optB88-vdW run on Ga1 N5 Sr6 in No. 193, point defect Ba(Sr), 1 in every 12 substituted finished: calculated E_LUMO − E_HOMO = 0.443 eV
HSE03 run on Cd1 Hg1 S1 Se1 in No. 160, point defect Te(Se), 1 in every 7 substituted finished: calculated maximum gap around the Fermi energy = 0.530 eV, calculated E_LUMO − E_HOMO = 0.530 eV
PBEsol run on B33 ZrNi in Cmcm finished: volume per atom = 16.1 Å³/atom; vs expt.: volume 16.65 Å³/atom (diffraction)
r2SCAN run on Al1 In1 O3 in No. 161, (11-20) surface plane, film thickness 7.8 Å finished: EA = 4.41 eV
PBE run on La1 O2 Rb1 in No. 166, (11-20) surface plane, film thickness 3.8 Å finished: EA = 1.23 eV
PBEsol run on rock-salt potassium fluoride, (110) surface plane, film thickness 3.8 Å finished: EA = 0.91 eV
r2SCAN run on Au1 Zr2 in No. 139, point defect Ga(Au), 1 in every 9 substituted finished: average DOS within approximately ±0.4 eV of the Fermi level = 0.642 states/eV per atom
r2SCAN run on In1 O3 Sc1 in No. 33 finished: calculated bandgap energy = 3.28 eV
PBE run on Hf2Sn2S5O3 in Cm finished: reciprocal of the direction-averaged inverse hole effective mass = 0.928 m_0
HSE06 run on BiSbSe2Te in R3m, sheet, 2 layers finished: calculated bandgap energy = 1.09 eV; vs expt.: bulk BiSbSe2Te (tetradymite solid solution, R-3m): band gap 0.3 eV (77 K, scanning tunneling spectroscopy)
r2SCAN+SOC run on Ti1 W1 in No. 65 finished: average DOS within approximately ±0.2 eV of the Fermi level = 1.248 states/eV per atom, avg. Fermi velocity vF = 4.126 10⁵ m/s
PET-OMAD-S (machine-learned potential) run on ScAlN2 in Cm finished: E_form = -1.62 eV atom⁻¹
r2SCAN run on rutile tin dioxide, (001) surface plane, film thickness 4.8 Å finished: calculated Eg (direct) = 1.168 eV; vs expt.: bulk SnO2 (P42/mnm): band gap 3.6 eV (bulk)
MACE-MPA-0 (machine-learned potential) run on O4 Ta1 Ti1 in No. 119 finished: bulk modulus K = 124 GPa
PBEsol run on NiPtCd2Al8 in P2/m, neutral Cd vacancy (site 2 of 2), 24-atom cell, from the pure elements finished: formation energy E_f = 0.38 eV
LDA run on Co1 Mo2 Ni1 in No. 47 finished: volume per atom = 12.3 Å³/atom
PBE run on Mo2 Nb1 Ti1 in No. 44, (010) surface plane, film thickness 8.8 Å finished: vacuum work function = 4.43 eV
SevenNet-0 (machine-learned potential) run on TiNbRh5Cu2Al5 in P4mm finished: E_form = -0.76 eV atom⁻¹
RPBE+D3 run on Mg3ZnCd2Te6 in P31m (remark: doubtful: it includes the strain energy of another functional's geometry) finished: E_form = -0.61 eV atom⁻¹
PBE+D3 run on Ga1 In1 Mg1 O4 in No. 160, (11-20) surface plane, film thickness 8.3 Å (remark: doubtful: it includes the strain energy of another functional's geometry) finished: surface energy γ = 1.39 J/m2
r2SCAN+D3(BJ) run on Hf1 O6 Sn1 Sr2 in No. 87, (100) surface plane, film thickness 8.5 Å finished: surface energy γ = 1.60 J/m2
optB86b-vdW run on NiSe in P4/nmm, sheet, 2 layers finished: average DOS within approximately ±0.2 eV of the Fermi level = 1.206 states/eV per atom
LDA run on orthorhombic perovskite lanthanum chromite, point defect N(O) (site 2 of 2), dopant: N, 4.17% (remark: not the ground state) finished: a = 5.405 Å, cell length b = 7.651 Å, length of lattice vector c = 5.428 Å, ⟨dNN⟩ (dopant site, 2-fold coordination) = 1.848 Å, change in cell volume per atom = -0.332 %
PBEsol run on Pt2 Th1 in No. 227, point defect La(Th), 1 in every 8 substituted finished: average DOS within approximately ±0.4 eV of the Fermi level = 0.733 states/eV per atom